Simulation summary

Task: estimate the DFT (PBE) result for RuCoSi4 in R-3m, no. 166.
Answer: volume 14 Å³/atom

Task: estimate the MACE-MPA-0 (machine-learned potential) result for Mg2Cd in Cmcm (+2.4% uniaxial strain along [010]).
Answer: volume 22 Å³/atom

Q: What does PET-MAD-S 1.6 (machine-learned potential) give for AgAl4 in P-6m2, no. 187 (under biaxial strain of +1% in the (11-20) plane)?
A: The volume is 16 Å³/atom.

Q: What does PBE+D3(BJ) give for ordered MoSe1.5Te0.5 in P3m1, no. 156 (under biaxial strain of -2% in the (0001) plane)?
A: The volume is 20 Å³/atom.

When V2C (Pbcn) is measured, the volume is 10.99 Å³/atom (diffraction).
Q: What does DFT (PBEsol) give for V2C in P-3m1?
A: The volume is 11 Å³/atom.

As measured, ZrGeO4 (I41/a) has a volume of 10.41 Å³/atom (diffraction).
Task: estimate the rigid-ion Morse (force field) result for ZrGeO4 in P-4m2, no. 115.
Answer: volume 11 Å³/atom

Q: What does DFT (PBEsol) give for Y2GaN3 in I4/mmm?
A: The volume is 13 Å³/atom.

Task: estimate the PET-OMAD-S (machine-learned potential) result for ordered In0.25Al0.75Sb in Amm2, no. 38.
Answer: volume 30 Å³/atom

Q: What does DFT (PBEsol) give for Cd3HgSTe3 in Pmm2, no. 25?
A: The volume is 32 Å³/atom.

When Sb (Pm-3m) at ambient pressure is measured, the volume is 31.55 Å³/atom (diffraction).
Q: What does PET-OMat-S (machine-learned potential) give for Sb in Pm-3m (at 2 GPa)?
A: The volume is 29 Å³/atom.

Q: What does LDA+U+SOC give for Ba2ZrTiO6 in Fm-3m, no. 225?
A: The volume is 13 Å³/atom.

Task: estimate the PET-OMat-S (machine-learned potential) result for LaBiTi2O6 in P4/mmm (at 12 GPa).
Answer: volume 12 Å³/atom

Q: What does PET-OMat-S (machine-learned potential) give for Mo4RuCo in R-3m, no. 166?
A: The volume is 16 Å³/atom.

Task: estimate the rev-vdW-DF2 result for CdSnO2 in P4mm, no. 99.
Answer: volume 17 Å³/atom

Q: What does DFT (LDA) give for ScSnSe2I in I-4m2 (+1% uniaxial strain along [001])?
A: The volume is 32 Å³/atom.

In experiments on PbTe (Fm-3m), the volume is 33.61 Å³/atom (298 K, diffraction).
Q: What does DFT (r2SCAN) give for altaite (PbTe)?
A: The volume is 35 Å³/atom.

Task: estimate the DFT (r2SCAN) result for ZrGe2SiO8 in Cmm2, no. 35.
Answer: volume 10 Å³/atom

Task: estimate the MACE-MPA-0 (machine-learned potential) result for InGa4AlP6 in R3, no. 146 (under biaxial strain of -2% in the (0001) plane).
Answer: volume 21 Å³/atom

Experimentally, AlN (P63mc) has a volume of 10.43 Å³/atom (diffraction).
Q: What does PET-OMAD-S (machine-learned potential) give for B1 AlN?
A: The volume is 8 Å³/atom.

Q: What does DFT (PBE) give for Ni4GeSi in P-6m2 (at 6 GPa)?
A: The volume is 11 Å³/atom.

Experimentally, Ta (P-421m) has a volume of 18.44 Å³/atom (295 K, diffraction).
Q: What does MS2 give for hcp Ta in P63/mmc?
A: The volume is 18 Å³/atom.

In the lab, GeO2 (P42/mnm) shows a volume of 9.26 Å³/atom (diffraction).
Q: What does DFT (PBE) give for GeO2 in C2/m, no. 12?
A: The volume is 11 Å³/atom.

Q: What does MEAM (force field) give for Fe6CoNi5 in P4/mmm, no. 123 (under biaxial strain of +3% in the (001) plane)?
A: The volume is 12 Å³/atom.

Task: estimate the DFT (PBEsol) result for Ba3Sr3Mn2N6 in P-6, no. 174 (under biaxial strain of +1.5% in the (0001) plane).
Answer: volume 21 Å³/atom

Q: What does DFT (LDA) give for CdSn3S2Se2 in R-3m, no. 166 (under biaxial strain of -1% in the (0001) plane)?
A: The volume is 23 Å³/atom.

Q: What does DFT (PBE) give for AgCu2AuSn2 in I4mm (at 1.5 GPa)?
A: The volume is 19 Å³/atom.

Task: estimate the PW91 result for CdAg3 in I4/mmm, no. 139.
Answer: volume 18 Å³/atom

Task: estimate the DFT (PBEsol) result for CoNiGeSi in P21, no. 4 (under biaxial strain of +3% in the (010) plane).
Answer: volume 12 Å³/atom

Experimentally, Nb2O5 (C2/c) has a volume of 11.91 Å³/atom (diffraction).
Q: What does DFT (LDA) give for Nb2O5 in I4/mmm, no. 139?
A: The volume is 18 Å³/atom.

As measured, Au3Cd (P4/mmm) has a volume of 17.46 Å³/atom (diffraction).
Task: estimate the DFT (PBEsol) result for Au3Cd in Fm-3m, no. 225.
Answer: volume 18 Å³/atom

Task: estimate the PET-OMat-S (machine-learned potential) result for GaAlO3 in R3c, no. 161 (under biaxial strain of -1% in the (0001) plane).
Answer: volume 9 Å³/atom

When unstrained SiO2 (P6222) is measured, the volume is 13.23 Å³/atom (diffraction).
Q: What does BKS (force field) give for SiO2 in P6222 (+1.5% uniaxial strain along [1-100])?
A: The volume is 14 Å³/atom.